{"formula": "MnFe₂CoNi₈", "sg": "P4/mmm", "case": "-3% [001] uniaxial strain", "xc": "DFT-PBE", "atomic volume [A^3/atom]": 11.1}
{"formula": "GeSi3C3Sn", "sg": "Cm", "xc": "DFT-r2SCAN", "ΔHf [eV per atom]": 0.22}
{"formula": "SnSiO4", "sg": "Cmmm", "case": "+2% biaxial strain in the (001) plane", "xc": "DFT-PBEsol", "atomic volume [A^3/atom]": 10.2}
{"formula": "AsBiSe₂Te", "sg": "R3m", "xc": "r²SCAN+D3(BJ)", "atomic volume [A^3/atom]": 27.5}
{"formula": "bismuth trisulfide", "case": "atomically thin sheet, biaxially strained in plane by +2%", "xc": "LDA (VWN)", "conduction-band effective mass [m_e]": 0.19}
{"formula": "ordered NiGe₀.₂₅Si₀.₇₅", "sg": "R3", "xc": "PET-OMat-S (machine-learned potential)", "shear modulus (VRH average) [GPa]": 34.91, "polycrystalline Young's modulus (Hill) [GPa]": 97.74, "elastic modulus C11 [GPa]": 230.5, "elastic modulus C12 [GPa]": 130.8, "elastic modulus C13 [GPa]": 135.9, "elastic modulus C33 [GPa]": 201.9}
{"formula": "ordered In₀.₂₅Ga₀.₇₅N", "sg": "P6̄m2", "xc": "DFT-PBE", "cell parameter a [Å]": 3.488, "cell parameter along the c axis [Å]": 9.608, "density [g/cm³]": 6.234, "mean nearest-neighbour distance [Å]": 2.014}
{"formula": "ordered Mg₀.₅Zn₀.₅Sc₂O₄", "sg": "F4̄3m", "xc": "DFT-PBEsol", "directionally averaged hole effective mass (harmonic mean) [m_e]": 1.054}
{"formula": "HgTe", "sg": "F-43m", "xc": "DFT-PBEsol", "θD from elastic constants [K]": 138.2, "experiment": "Debye temperature 142 K (sphalerite, 0 K)"}
{"formula": "Zr₃NiSi₄", "sg": "Pm", "case": "under 7.5 GPa", "xc": "DFT-PBEsol", "atomic volume [A^3/atom]": 15.4}
{"formula": "Bi₂Ti₂Cr₂O₁₁", "sg": "C2/m", "xc": "DFT-r2SCAN", "largest local magnetic moment (spin contribution) [μB]": 2.140}
{"formula": "Ca₄SnPbO₈", "sg": "P2/m", "xc": "DFT-r2SCAN", "remark": "doubtful", "directionally averaged hole effective mass (harmonic mean) [m_e]": 2.056}
{"formula": "ordered Ga₀.₄Al₀.₆As", "sg": "R3m", "xc": "PET-MAD-S 1.6 (machine-learned potential)", "ΔHf [eV per atom]": -0.55}
{"formula": "CdI2-type vanadium(IV) telluride", "case": "lattice parameters set to PtTe₂ values", "xc": "DFT-PBE", "remark": "doubtful", "mean magnitude of the group velocity on the Fermi surface [10⁵ m/s]": 2.660}
{"formula": "PbCaFeBiO₆", "sg": "F4̄3m", "xc": "RPBE", "remark": "doubtful", "electronic density of states near the Fermi level (within about 0.2 eV) [states/eV per atom]": 0.108, "electron spin polarization in an energy window around EF [%]": -53.44}
{"formula": "L12 Pt₃Mn", "xc": "CHGNet 0.3.0 (machine-learned potential)", "atomic volume [A^3/atom]": 15.2, "experiment": "volume 14.80 Å³/atom (diffraction)"}
{"formula": "GaY5N6", "sg": "P-6m2", "xc": "DFT-PBEsol", "conduction-band effective mass [m_e]": 0.33}
{"formula": "CdGeAs2", "sg": "Cm", "xc": "DFT-r2SCAN", "computed Eg [eV]": 0.00, "experiment": "CdGeAs2 (chalcopyrite, I-42d): band gap 0.53 eV (298 K)"}
{"formula": "stannic sulfide", "sg": "I4/m", "case": "-0.75% [001] uniaxial strain", "xc": "DFT-PBEsol", "atomic volume [A^3/atom]": 26.5}
{"formula": "Ge₂SbAlS₅", "sg": "P3m1", "xc": "HSEsol", "computed minimum direct band gap [eV]": 0.967}
{"formula": "elemental iron", "sg": "Fm3̄m", "xc": "DFT-r2SCAN", "remark": "doubtful", "elastic modulus C44 [GPa]": 281.2, "Voigt-Reuss-Hill Poisson ratio ν_VRH": 0.250, "polycrystalline longitudinal sound velocity [km/s]": 7.842, "polycrystalline transverse sound velocity [km/s]": 4.528, "θD from elastic constants [K]": 696.6, "experiment": "Fe (Im-3m): longitudinal speed of sound 5.85 km/s (plate (bulk) velocity), transverse speed of sound 3.25 km/s (298 K, isotropic average from elastic moduli), Debye temperature 453 K (calorimetric, heat capacity Debye fit); Fe (α, Im-3m): Poisson's ratio 0.29 (298 K)"}
{"formula": "WSe2", "case": "sheet, +4% biaxial strain in its plane", "xc": "DFT-HSE06", "computed Eg [eV]": 1.63}
{"formula": "α-tin monotelluride", "xc": "DFT-PBEsol", "B0 [GPa]": 47, "experiment": "SnTe (cubic, Fm-3m): bulk modulus 45.7 GPa (single crystal, 80 K, from single-crystal elastic constants)"}
{"formula": "ordered Sn₀.₅Si₀.₅ZrO₄", "sg": "Cmm2", "xc": "SevenNet-0+D3(BJ) (machine-learned potential)", "shear modulus (VRH average) [GPa]": 93.82, "polycrystalline Young's modulus (Hill) [GPa]": 245.4, "Voigt-Reuss-Hill Poisson ratio ν_VRH": 0.308, "polycrystalline longitudinal sound velocity [km/s]": 7.849, "polycrystalline transverse sound velocity [km/s]": 4.135, "θD from elastic constants [K]": 609.3}
{"formula": "SiC₇", "sg": "P4̄3m", "case": "ε_biax = +1.6% in the (001) plane", "xc": "DFT-HSE06", "computed Eg [eV]": 3.31}
{"formula": "NaBiRu2O6", "sg": "P4mm", "xc": "WC", "electronic density of states near the Fermi level (within about 0.2 eV) [states/eV per atom]": 0.545}
{"formula": "SrNbO₂Se", "sg": "P4/mmm", "xc": "DFT (LDA)", "elastic modulus C33 [GPa]": 220.2, "elastic modulus C44 [GPa]": 20.58, "Voigt-Reuss-Hill Poisson ratio ν_VRH": 0.307}
{"formula": "PdFeCo", "sg": "I4mm", "case": "lattice parameters set to MnFeCo values", "xc": "DFT-PBE", "magnetic moment per atom [Bohr magnetons per atom]": 1.42}
{"formula": "pyrochlore Lu2Ti2O7", "sg": "Fd-3m", "xc": "DFT-r2SCAN", "computed Eg [eV]": 3.07}
{"formula": "RuPI", "sg": "P6̄m2", "xc": "DFT-PBE", "electronic density of states near the Fermi level (within about 0.2 eV) [states/eV per atom]": 1.175}
{"formula": "ordered LaPd₂Ga₁.₅Al₁.₅", "sg": "P6/mmm", "case": "ε_biax = +2% in the (101̄0) plane", "xc": "DFT-PBEsol", "electronic density of states near the Fermi level (within about 0.4 eV) [states/eV per atom]": 0.431, "mean in-plane normal stress in the tension-positive convention [GPa]": 3.844}
{"formula": "ZrTi3Si3Ge", "sg": "Pm", "case": "-4.5% biaxial strain in the (001) plane", "xc": "DFT-PBEsol", "first-shell Zr bond distance (max.) [Å]": 2.927, "out-of-plane strain normal to (001) [%]": 4.792}